MACE-MPA-0 (machine-learned potential) predicts that magnesium metagermanate (space group C2/m) (remark: without LO-TO splitting) has a top zone-centre optical mode of 789 cm⁻¹. Measurements on MgGeO3 (R-3) find a highest zone-centre phonon of 719 cm⁻¹ (powder, 293 K, Raman spectroscopy).

HSE06@PBE predicts that ordered Ge0.5Si0.5O2 (space group P2_1/c) ([010] axis strained uniaxially by -0.5%) has a computed lowest direct band-gap energy E_dir of 4.975 eV.

GGA-PBE gives Y2GeSnO7 (space group Cm) (-1.5% (010) biaxial strain) a distance from germanium to the furthest atom in its first coordination sphere of 1.818 Å and a perpendicular strain ε⊥ along the (010) normal of 1.757 %.

GGA-PBE predicts that ErPrFe2Ge4 (space group Immm) has a cell parameter a of 4.197 Å, a unit cell dimension b of 8.800 Å and a lattice parameter c of 15.86 Å.